Computed values

Compound & Space group & Functional & Remark & V/N [A^3/atom] & experiment \\
\hline
A15 GaNb$_{3}$ & - & SevenNet-l3i5 (machine-learned potential) & - & 17.6 & volume = 17.21 Å³/atom (diffraction) \\
InLaO$_{3}$ & Imma, no. 74 & HSE & - & 14.1 & InLaO3 (Pnma): volume = 13.97 Å³/atom (295 K, diffraction) \\
IrCo$_{5}$V$_{2}$Ti$_{4}$ & Cm, no. 8 & GGA-PBEsol & - & 12.8 & - \\
Mg2Hg2Zn3S7 & Cm & MACE-MPA-0 (machine-learned potential) & - & 22.9 & - \\
ordered Ga$_{0.4}$Al$_{0.6}$P$_{0.2}$Sb$_{0.4}$As$_{0.4}$ & C2, no. 5 & r²SCAN & - & 24.7 & - \\
ordered Ba$_{0.5}$Ca$_{1.5}$ZnNSb & Pm, no. 6 & GGA-PBEsol & - & 22.9 & - \\
Bi$_{2}$Se$_{2}$Te & Immm, no. 71 & r²SCAN+rVV10 & - & 33.4 & Bi2Se2Te (R-3m): volume = 29.43 Å³/atom (diffraction) \\
Ti$_{5}$SiCN$_{3}$ & Imm2, no. 44 & BEEF-vdW & - & 11.1 & - \\
Sn$_{2}$Cu$_{3}$Ni$_{6}$Sb & P$\bar{3}$m1, no. 164 & PET-OMat-S (machine-learned potential) & - & 13.3 & - \\
Rh$_{3}$TaTi$_{2}$ & P4/mmm, no. 123 & r²SCAN & - & 15.0 & - \\
ordered HfZr$_{0.25}$Ti$_{0.75}$O & Cm, no. 8 & GGA-PBEsol & - & 14.0 & - \\
cubic Laves phase Cr$_{2}$Ti & - & r²SCAN & - & 13.2 & Cr2Ti (P63/mmc): volume = 14.05 Å³/atom (diffraction) \\
Sn$_{2}$Zn$_{2}$Ca & Fmmm, no. 69 & GGA-PBEsol & doubtful: it relaxed to a cell whose proportions differ from the given one's by over 8% & 22.8 & - \\
InKSbH & R3m, no. 160 & PET-OMat-S+D3(BJ) (machine-learned potential) & - & 28.4 & - \\
MnAg4Au4Cu2 & Cm & GGA-PBEsol & - & 15.7 & - \\
TaScS$_{4}$ & P2/m, no. 10 & HSE06+D3 & - & 21.6 & - \\